Simulation summary

## ottemannite Sn2S3 (space group Pnma), (010) surface, 5.7 Å film
DFT-PBE results
calculated smallest direct gap: 1.598 eV

## scheelite-type NaO₄I (001), 14.7 Å thin film
SCAN results
calculated smallest direct gap: 2.565 eV

## orthorhombic InSc₂N₃ (010) (space group Immm), 4.6 Å thin film
DFT-HSE06 results
calculated smallest direct gap: 2.769 eV

## scheelite-type calcium selenate (001), 5.8 Å thin film
DFT-PBE results
calculated smallest direct gap: 3.142 eV

## CdI2-type hafnium(IV) selenide, ultrathin sheet, 3-layer stack
DFT-PBE results
calculated smallest direct gap: 1.451 eV
lab value: bulk HfSe2 (1T, P-3m1): smallest direct gap 2.02 eV (reflectivity)

## r-boron nitride (space group R3m)
HSE06@PBE results
calculated smallest direct gap: 6.124 eV
lab value: BN (hexagonal (h-BN), P63/mmc): smallest direct gap 6.4 eV (film, 300 K, photocurrent spectroscopy)

## BiSbTe3 (space group R3m)
DFT-HSE06 results
calculated smallest direct gap: 0.326 eV

## KMgAs (space group P63mc), (11-20) surface, 8.9 Å film
HSE06@PBE results
calculated smallest direct gap: 1.270 eV

## rhombohedral Zn₂SSe (112̄0) (space group R3m), 4.0 Å thin film
DFT-PBE results
calculated smallest direct gap: 2.615 eV

## hexagonal MoSeTe (space group P6₃mc)
DFT (LDA) results
calculated smallest direct gap: 1.298 eV

## trigonal InAlYN₃ (112̄0) (space group P3m1), 9.7 Å thin film
r2SCAN0 results
calculated smallest direct gap: 2.295 eV

## orthorhombic RbCsO₂ (space group Imm2)
HSE06@PBE results
calculated smallest direct gap: 3.418 eV

## monoclinic AuLi₃H₄O₄ (space group Cm), ultrathin sheet, 2-layer stack
PBE0@PBE results
calculated smallest direct gap: 3.718 eV

## HgCdS₂, (112̄0) surface slab, t_film ≈ 8 Å, surface ∥ parent {110}_cubic
HSE06@PBE results
calculated smallest direct gap: 1.923 eV

## rhombohedral Al₂PAs (space group R3m)
DFT (LDA) results
calculated smallest direct gap: 2.119 eV

## monoclinic GeSiN₂O (010) (space group Cc), 8.6 Å thin film
HSE06@PBE results
calculated smallest direct gap: 3.644 eV

## TlAs, (110) surface slab, thickness: approx. 9 Å
r2SCAN+D3(BJ) results
calculated smallest direct gap: 0.393 eV

## baddeleyite-type TaNO (001), 10.3 Å thin film
HSE06@PBE results
calculated smallest direct gap: 3.161 eV
lab value: bulk TaNO (P21/c): smallest direct gap 2.67 eV (powder, optical)

## rhombohedral Ga₅P₄As (112̄0) (space group R3m), 3.9 Å thin film
DFT-PBE results
calculated smallest direct gap: 1.984 eV
lab value: GaP0.8As0.2 (alloy, F-43m): smallest direct gap 2.44 eV (polycrystal, 1e+17 carriers per cm³, 300 K, electroreflectance)

## rhombohedral Al₃Ga₂P₄As (space group R3m)
DFT-PBE results
calculated smallest direct gap: 1.423 eV

## monoclinic Al₃Cu₂AgO₆ (100) (space group C2/m), 12.9 Å thin film
DFT-PBEsol results
calculated smallest direct gap: 0.520 eV

## 3R-molybdenum(IV) telluride (space group R3m), ultrathin sheet, 3-layer stack
rVV10 results
calculated smallest direct gap: 0.898 eV
lab value: bulk MoTe2 (P63/mmc): smallest direct gap 1.03 eV (room-temperature photoluminescence)

## trigonal In₂PAs (112̄0) (space group P3m1), 4.2 Å thin film
HSE06@PBE results
calculated smallest direct gap: 2.484 eV

## tetragonal Zn₂CdS₃ (space group I4̄m2)
HSE06@PBE results
calculated smallest direct gap: 2.571 eV